Calculated properties

With r²SCAN, we obtain for He_i in Y3Au2Ga3 in Cmcm a difference in total cell magnetic moment (with minus without one interstitial He atom) of 0.00 Bohr magnetons.

With r²SCAN, we obtain for GdCo2B2C in I4/mmm a rigidity modulus of 86 GPa and an E of 223 GPa.

With r2SCAN+rVV10, we obtain for a (1-10)-oriented ordered Sn0.9375Ge0.0625H4 surface in P1 a surface energy σ of 0.09 J/m2.

Calculations on GdAuZn2 in Cmcm with PBEsol yield a largest atomic magnetic moment of 6.98 Bohr magnetons, a volume magnetization μ0M of 1.14 T, an absolute DOS spin polarization at EF of 7 % and an energy by which FM order is favored over the best competing order of 6 meV per magnetic atom.

With an NMR calculation (GIPAW in r2SCAN-L, calibrated on measured shifts), we obtain for ordered Mg0.5Zn0.5O in Pmc2_1 (element: O) a mean δ_iso(¹⁷O) of -5 ppm.

With r2SCAN+rVV10, we obtain for Au2Sn3 in Pnma a bulk modulus B0 of 78 GPa.

Calculations on CdV2O4 in Fd-3m with r²SCAN yield a mass density of 5.64 g/cm3, a formation energy with respect to competing phases of 33 meV atom⁻¹ and an atomization energy per atom of 5.37 eV per atom. Experimentally, it has a density of 5500 kg/m³.

Calculations on Hf2CdN in Cmcm with r²SCAN yield a volume per atom of 16.4 Å3/atom.

With r²SCAN, we obtain for Hf5CuSb3 in P6_3/mcm a calculated band-gap energy of 0.00 eV.

With r2SCAN+rVV10, we obtain for half-Heusler TiPdSn a calculated direct gap Eg^dir of 1.31 eV.

Calculations on Li2PdSn in F-43m with r2SCAN+rVV10 yield a rigidity modulus of 32 GPa and an E of 84 GPa.

Calculations on LiZnP in F-43m with r²SCAN yield a rigidity modulus of 57 GPa and an E of 135 GPa.

With r2SCAN+rVV10, we obtain for FeAsS in P2_1/c a bulk modulus B0 of 158 GPa. When it is measured, the bulk modulus is 123 GPa (powder, synchrotron X-ray diffraction in a diamond anvil cell to 28.2 GPa).

Calculations on Rh3SnTe5 in P2/m with r²SCAN yield a mass density of 8.33 g/cm3, a formation energy with respect to competing phases of 4 meV atom⁻¹, an atomization energy per atom of 3.91 eV per atom and a Fermi-level density of states of 0.38 per eV per atom.

Calculations on ZrInSn in Cmcm with r²SCAN yield a mass density of 7.91 g/cm3, a formation energy with respect to competing phases of 6 meV atom⁻¹, an atomization energy per atom of 4.20 eV per atom and a Fermi-level density of states of 0.46 per eV per atom.

Calculations on CaZrGeO5 in P-1 with HSE06 yield a calculated direct gap Eg^dir of 5.68 eV and a calculated band gap with SOC of 5.67 eV.

With r²SCAN, we obtain for a (211)-oriented Rh2TaGa surface in Fm-3m a vacuum work function of 4.26 eV.

Calculations on Zn2TiON2 in Cmc2_1 with HSE06+D3 yield a calculated band-gap energy of 3.47 eV.

Calculations on CaCoN in P4_2/mmc with r²SCAN yield a mass density of 4.20 g/cm3, a formation energy with respect to competing phases of -21 meV atom⁻¹ and an atomization energy per atom of 4.58 eV per atom.

Calculations on HfIrCu in Imma with r²SCAN yield a mass density of 15.58 g/cm3, a formation energy with respect to competing phases of 123 meV atom⁻¹, an atomization energy per atom of 6.37 eV per atom and a Fermi-level density of states of 0.37 per eV per atom.

With r²SCAN, we obtain for TiCo2Be in Fm-3m a calculated band-gap energy of 0.00 eV.

With r²SCAN, we obtain for MnCo2Ga4 in R-3m a rigidity modulus of 69 GPa and an E of 179 GPa.

With G0W0 with spin-orbit coupling, we obtain for Pb3GeI8 in R-3m a calculated band-gap energy of 2.62 eV.

Calculations on 2H-CuScO2 in P63/mmc with PBEsol yield a mass density of 4.65 g/cm3.

With r2SCAN+rVV10, we obtain for Tm4AsS3 in Cmmm (remark: 4f moments left out) a net magnetization of 0.00 Bohr magnetons per atom.

Calculations on Pb4Bi2Te7 in R-3m with HSE06 yield a calculated direct gap Eg^dir of 0.98 eV and a calculated band gap with SOC of 0.00 eV.

Calculations on a (211)-oriented HfNi4As2 surface in P4_2/mnm (ISPIN = 1) with r²SCAN yield a surface energy σ of 1.46 J/m2.

With r²SCAN, we obtain for Y3ZrN4 in Cmmm a bulk modulus B0 of 193 GPa.

Calculations on ScIn3O6 in Ia-3 with HSE06 yield a calculated band-gap energy of 3.50 eV.

Calculations on Y5Ge2O12 in C2/m (element: O, hole: whole) with r2SCAN, with a whole hole (remark: may be 1 to 2 eV off in a magnet with no gap) yield a first-inflection energy of the oxygen K absorption edge with a full 1s core hole of 531.9 eV, a position of the first O K-edge XANES peak (full core hole) of 536.2 eV and an energy of the strongest O K-edge peak (full core hole) of 536.2 eV.

With r²SCAN, we obtain for neutral V_O in PbTi2O6 in Pbcn (O-rich) a ΔEf of 1.54 eV.

With r²SCAN, we obtain for the (110) surface of TiTa2Mo in F-43m (remark: on (110), with the saddle 0.78 eV below the gas) a r²SCAN barrier height Eb for dissociative chemisorption of gaseous H2O of 0.00 eV.